Computed values

Mn4PdNi in #38 by DFT (PBEsol) → lattice constant a 3.952 Å, lattice constant b 2.531 Å, lattice constant c 13.23 Å, density 9.653 g/cm³, mean distance to the nearest neighbour 2.418 Å
ZnGa2S4 in #164 by HSE06+D3 → electron effective mass 0.26 electron masses
BaSBr in #71 by DFT (r2SCAN) → electron effective mass 0.87 electron masses
Mo6AlSi in #123, on the lattice of Fe6AlSi by DFT (r2SCAN) → mean distance to the nearest neighbour 2.547 Å, mean distance from the Mo site to its 12 nearest neighbours 2.555 Å
Ta7Pd6 in #166 by DFT (r2SCAN) → elastic constant C33 386.5 GPa, elastic constant C44 75.39 GPa, Poisson's ratio (Hill average) 0.309, longitudinal speed of sound in a polycrystal 4.950 km/s, transverse speed of sound in a polycrystal 2.600 km/s, elastic Debye temperature 340.2 K
C5FeSe5 in #15 by rev-vdW-DF2 (remark: doubtful: it includes the strain energy of another functional's geometry) → formation energy 1.0 eV per atom
HfZrCu2Ga2 in #187, P-6m2 order with 50% unlike pairs by MGGAC → density of states within about 0.4 eV of the Fermi level 0.613 states/eV per atom
Pd4PtTe in C2/m by MGGAC → density of states within about 0.2 eV of the Fermi level 0.737 states/eV per atom
ScTe in #194, +2% biaxial strain in the (0001) plane, other dimensions held by DFT (r2SCAN) → density of states within about 0.2 eV of the Fermi level 0.639 states/eV per atom, energy relative to the unstrained cell 8.817 meV/atom, mean in-plane stress, positive in tension 2.650 GPa
Co2NiIr2Al5 in #1, P1 order by SOGGA11 → calculated band gap 0.0 eV
C10H2F4O2S in #2 by HSE06+D3 → electron effective mass 1.02 electron masses
La4InGa3O12 in #2 by DFT (r2SCAN) → lattice constant a 5.583 Å, lattice constant b 5.624 Å, lattice constant c 7.941 Å, density 7.138 g/cm³, mean distance to the nearest neighbour 2.073 Å
VIr7 in P-6m2 by DFT (PBEsol) → elastic constant C33 700.7 GPa, elastic constant C44 125.5 GPa, Poisson's ratio (Hill average) 0.294, longitudinal speed of sound in a polycrystal 5.383 km/s, transverse speed of sound in a polycrystal 2.908 km/s, elastic Debye temperature 402.2 K
Hf2VS2Se4 in #164, +0.8% uniaxial strain along [0001] by HSE06+D3(BJ) → largest spin moment on one atom 1.316 μB, energy relative to the unstrained cell 0.221 meV/atom, uniaxial stress, positive in tension 0.408 GPa
RbAgRuCl6 in P312 by MACE-MPA-0 (machine-learned potential) → elastic constant C44 5.02 GPa, Poisson's ratio (Hill average) 0.346, longitudinal speed of sound in a polycrystal 2.344 km/s, transverse speed of sound in a polycrystal 1.137 km/s, elastic Debye temperature 119.7 K
WMo2S6, 2D sheet by MS2 → ionization energy 6.0 eV
C10H16N4O4 in #14, at 3 GPa by DFT (r2SCAN) → calculated band gap 3.4 eV
CsRbZn2Bi2 in #99 by DFT (PBEsol) → formation energy -0.2 eV per atom
Nb5W4Co in #123 by DFT (PBEsol) (remark: not the ground state; doubtful) → density of states within about 0.2 eV of the Fermi level 0.790 states/eV per atom, shear modulus (Hill average) 75.84 GPa, Young's modulus (Hill average) 206.0 GPa, elastic constant C11 389.8 GPa, elastic constant C12 175.9 GPa, elastic constant C13 167.6 GPa
TiMo3SSe7 in #8, at 2 GPa by GFN1-xTB (tight binding) → density of states within about 0.4 eV of the Fermi level 0.465 states/eV per atom
Ca2Sc3O6 in #12 by MACE-MPA-0 (machine-learned potential) (remark: without LO-TO splitting) → highest zone-center phonon 451 cm⁻¹
HfZrPt12In2 in #139 by DFT (PBEsol) → density of states within about 0.4 eV of the Fermi level 0.481 states/eV per atom, shear modulus (Hill average) 90.63 GPa, Young's modulus (Hill average) 241.3 GPa, elastic constant C11 377.4 GPa, elastic constant C12 145.4 GPa, elastic constant C13 193.1 GPa
NpGa2 in #227 by DFT (r2SCAN) (remark: doubtful) → bulk modulus 81 GPa
DyCu2Si2 in #139, -1% uniaxial strain along [001] by MS-B86bl (remark: doubtful: the cells may be in different spin or electronic states, so their differences needn't come from the stated change) → density of states within about 0.2 eV of the Fermi level 1.325 states/eV per atom, spin polarisation near the Fermi level -80.55 %, largest spin moment on one atom 4.552 μB; vs experiment: unstrained DyCu2Si2 (I4/mmm): ordered moment 8.2 μB (for Dy, neutron powder diffraction)